Computed values

Calculations on Ga2Al2PSb3 (Pm) (+1.5% biaxial strain in the (001) plane) with PBE0 yield a calculated energy band gap of 1.05 eV.

With HSE06@PBE, we obtain for PtGeO2 (P4mm) a calculated energy band gap of 1.81 eV.

Calculations on KNbS3 (R3m) with HSE06@PBE yield a calculated energy band gap of 1.53 eV.

With HSE06, we obtain for GeSb2S2Te2 (Imm2) a calculated energy band gap of 0.00 eV.

Calculations on MoO3 (Cmcm) with WC (remark: doubtful: the gap is so narrow that the bands may be crossed or inverted) yield a calculated energy band gap of 0.03 eV. Experimentally, MoO3 (Pnma) has a band gap of 2.8 eV (powder, diffuse reflectance).

Calculations on Hf2Zr3VN6 (C2) (uniaxial strain ε = +1.5% along [010]) with r2SCAN+SOC yield a calculated energy band gap of 0.00 eV.

Calculations on CoCl3 (P3_212) with rVV10 yield a calculated energy band gap of 0.94 eV.

With r2SCAN, we obtain for Mn2AlAs3 (P-6m2) (at 3 GPa) a calculated energy band gap of 0.00 eV.

With rSCAN, we obtain for YAl3N4 (Pm-3m) (on the lattice of YSc3N4) a calculated energy band gap of 1.02 eV.

With optB88-vdW, we obtain for TaMoSe3Te (P3m1) a calculated energy band gap of 0.00 eV.

With rVV10, we obtain for PdSeS (Pca2_1) (+0.75% (001) biaxial strain) a calculated energy band gap of 0.00 eV. In the lab, unstrained PdSeS (PdS2 type) shows a band gap of 0.65 eV.

With PBEsol, we obtain for Cd2HgF6 (P-3m1) (-3% (0001) biaxial strain) a calculated energy band gap of 1.86 eV.